Formula & Symmetry & System & Functional & Remark & Theoretical band-gap energy [eV] & measured \\
\hline
ordered ZnS$_{0.5}$Se$_{0.5}$ (010) & Pmc2$_1$ & t$_{film}$ = 6.8 Å & PBEsol & - & 1.8 & - \\
TaNbWC$_3$ (110) & I4mm & t$_{film}$ = 8.8 Å & MS2 & - & 0.0 & - \\
wurtzite ZnS & P63mc & (10-10) surface, 13.3 Å film & HSE06@PBE & - & 3.3 & bulk ZnS (2H, P63mc): band gap = 3.91 eV (2 K, gap at Gamma) \\
rhombohedral molybdenum diboride & - & - & PBEsol & - & 0.0 & MoB2 (hexagonal, P6/mmm): band gap = 0 eV (metallic, no gap) \\
ordered HfSe$_{0.75}$S$_{1.25}$ & Cm & - & PBE & - & 0.6 & - \\
ordered Na$_{0.5}$Li$_{0.5}$NbN$_2$ & P2/m & - & HSE06@PBE & - & 2.1 & - \\
Na$_9$SbP$_2$ & Immm & - & revPBE+D3 & - & 0.6 & - \\
ordered Mg$_{0.5}$Hg$_{1.5}$SO & P3m1 & - & PBEsol & - & 0.0 & - \\
ScY$_2$AlO$_6$ (11$\bar{2}$0) & P$\bar{6}$m2 & t$_{film}$ = 5.3 Å & HSEsol & - & 4.3 & - \\
Cu6In3ScGa2O12 & P-31m & - & rSCAN & - & 0.9 & - \\
MgCd$_4$HgSe$_4$S$_2$ & Cm & - & PBE0@PBE & - & 2.2 & - \\
θ-alumina (100) & C2/m & t$_{film}$ = 11.5 Å & PBEsol & - & 4.4 & bulk Al2O3 (θ, C2/m): band gap = 7.4 eV \\
TaP (tantalum phosphide) & I4$_1$md & (110)-oriented surface, t$_{film}$ = 7.0 Å & WC & - & 0.0 & bulk TaP (I41md): band gap = 0 eV (metallic, no gap) \\
CsBaI$_3$ & Pnma & - & vdW-DF-C09 & doubtful: a label or description may not fit the structure that was computed & 4.0 & - \\
Ga$_3$PAs$_2$ (11$\bar{2}$0) & P3m1 & t$_{film}$ = 5.9 Å & GLLB-SC & - & 0.8 & - \\
MgAg$_2$ & Immm & - & LDA & - & 0.0 & - \\